Li3Sr2Cu2N3 in Cmmm; r²SCAN; V/N 14.8 Å³/atom
ZrMoGe in Pnma; r²SCAN; V/N 17.5 Å³/atom
TbTl7 in Fm-3m; r²SCAN; V/N 28.1 Å³/atom
BaSbSe2I in P2_12_12_1; r2SCAN+rVV10; V/N 34.2 Å³/atom
MgSc2F8 in Amm2; r²SCAN; V/N 15.3 Å³/atom
KBiW2O8 in C2; r²SCAN; V/N 14.0 Å³/atom
La4S2O4(SO4) in C222; r2SCAN+D4; V/N 16.6 Å³/atom
Na2ThF6 in Immm; r²SCAN; V/N 14.3 Å³/atom
BeAs2O6 in C2; r²SCAN; V/N 12.1 Å³/atom
Ta2Se in P4/nmm; optB86b-vdW; V/N 18.9 Å³/atom [experimental value: volume 18.67 Å³/atom (diffraction)]
LiTiCu4 in F-43m; r²SCAN; V/N 13.0 Å³/atom
MoO2Cl2 in Fmm2; r2SCAN+rVV10; V/N 20.9 Å³/atom